Simulation summary

Crystal  Symmetry  System  Theory  Remark  Result  experimental value
Ag-Cu compound AgCu5  #123  uniaxial strain ε = +0.75% along [110]  PET-OMAD-S (machine-learned potential)  -  average volume per atom 12.3 Å³/atom  -
Zr2SSe3  #164  -  rVV10  -  conduction-band effective mass 0.46 mₑ  -
Rb2NaZrOF5  #107  -  SevenNet-l3i5 (machine-learned potential)  -  VRH shear modulus G 19.35 GPa; Hill-averaged Young's modulus 48.94 GPa; C11 58.70 GPa; C12 24.34 GPa; C13 22.93 GPa; C33 54.31 GPa  -
SrZn2AlGe  Fmm2  -  r²SCAN  -  density of states N(E) averaged over approximately EF ± 0.4 eV 0.223 states/eV per atom; largest normal-mode wavenumber at the simulation cell's Brillouin-zone center 321.1 cm^-1  -
strontium scandium telluride SrSc2Te4  #10  -  GW (G₀W₀@r²SCAN)  -  calculated energy band gap 1.45 eV  -
Nb2C  P-3m1  +2.4% biaxial strain in the (10-10) plane, other dimensions held  HSE06  without LO-TO splitting  highest Γ-point phonon frequency 630 cm^-1  -
Nb-Rh-Hg compound NbRh2Hg  #139  -2% (001) biaxial strain  SevenNet-l3i5 (machine-learned potential)  -  average volume per atom 16.4 Å³/atom  -
SmYO2Br2  #74  ε_biax = +1% in the (001) plane, all other strains zero  r²SCAN+D3(BJ)  -  maximum local spin moment 4.866 μ_B; average in-plane stress (tensile positive) 1.755 GPa  -
Ca2BN2H  R-3m  -  PBEsol  -  VRH shear modulus G 18.20 GPa; Hill-averaged Young's modulus 48.70 GPa; C11 91.50 GPa; C12 52.83 GPa; C13 28.45 GPa  -
strontium bismuth zirconium oxide SrBi2ZrO6  #146  -  PBEsol  -  C33 97.65 GPa; C44 29.51 GPa; VRH Poisson's ratio 0.400; polycrystalline longitudinal elastic wave velocity vl 3.917 km s⁻¹  -
tin germanide SnGe3  #160  +0.5% (0001) biaxial strain  SevenNet-l3i5 (machine-learned potential)  -  average volume per atom 26.5 Å³/atom  -
In2AlGaB2N6  #1  -  r²SCAN  -  calculated direct band gap 2.310 eV  -
Mo2SSe2Te  #156  -  r²SCAN+rVV10  -  average volume per atom 20.8 Å³/atom  -
indium gallium aluminum antimonide In2Ga4AlSb7  #44  -  PBEsol  -  formation energy per atom -0.09 eV atom⁻¹  -
NiPtGe  F-43m  on the lattice of PdPtGe  MS1  -  magnetic moment per atom 0.15 μB per atom  -
3R-MoSe2  -  -  rev-vdW-DF2  -  softest optical mode frequency at q = 0 (negative if unstable) 165.0 cm^-1  -
stannite-type Cu2CdSnSe4  -  -3.6% (100) biaxial strain  HSE06  -  calculated energy band gap 0.66 eV  unstrained Cu2CdSnSe4 (I-42m): band gap 0.98 eV
GaAl2B2P5  #160  -  optB88-vdW  -  calculated direct band gap 0.894 eV  -
CsTlCuAgBr3Cl  P1  -  PET-MAD-S 1.6 (machine-learned potential)  -  transverse wave speed cT in a polycrystalline solid 0.944 km s⁻¹; Debye temperature ΘD from the average sound velocity 96.67 K  -
lithium indium yttrium selenide Li2InYSe4  #10  -  PET-MAD-S 1.6 (machine-learned potential)  without LO-TO splitting  highest Γ-point phonon frequency 274 cm^-1  -
Mg2Cd2Hg2Te3S3  C2  -  PBEsol  -  crystallographic density Dx 5.581 g/cm3; mean nearest-neighbor separation 2.571 Å; lattice parameter a 6.161 Å; b 18.09 Å; lattice constant c 6.159 Å; β (conventional cell) 90.05 degrees  -
Td-WSe2  -  -  rVV10  -  softest optical mode frequency at q = 0 (negative if unstable) 13.05 cm^-1  -
Zr3TiO  Pm-3m  -  HSE06  -  incompressibility 142 GPa  -
ScZnIn2  P4/mmm  -  AM05  -  average volume per atom 19.8 Å³/atom  -
aluminum indium telluride AlInTe2  #8  -  HSE06  -  density of states N(E) averaged over approximately EF ± 0.4 eV 0.184 states/eV per atom  -
potassium zinc fluoride K3ZnF6  #2  -3% (001) biaxial strain  HSE03  doubtful: a missing or small moment may come from starting with too little spin, or none  calculated energy band gap 0.00 eV  -
Mg4Se3Te  #8  -  PET-MAD-S 1.6 (machine-learned potential)  -  VRH shear modulus G 14.70 GPa; Hill-averaged Young's modulus 39.70 GPa; VRH Poisson's ratio 0.351; polycrystalline longitudinal elastic wave velocity vl 4.329 km s⁻¹; transverse wave speed cT in a polycrystalline solid 2.076 km s⁻¹; Debye temperature ΘD from the average sound velocity 228.6 K  -
cobalt tin germanide Co2SnGe2  #164  -  MS-B86bl  -  average volume per atom 15.1 Å³/atom  -
CuAu-ordered GaAlN2  -  -  DD-RSH-CAM  -  calculated direct band gap 4.750 eV  -
indium tungsten oxide In6WO12  #148  uniaxial strain ε = -2.4% along [0001]  r²SCAN  -  E(ε) − E(0) 4.890 meV atom⁻¹; σ (uniaxial, tension positive) -5.375 GPa  -
CdGaAsS  #160  -  LDA  -  softest optical mode frequency at q = 0 (negative if unstable) 50.22 cm^-1  -
LaAu2AgAl2  P-3m1  -  PBEsol  -  density of states N(E) averaged over approximately EF ± 0.2 eV 0.510 states/eV per atom; VRH shear modulus G 42.05 GPa; Hill-averaged Young's modulus 110.6 GPa; C11 179.4 GPa; C12 85.52 GPa; C13 67.29 GPa  -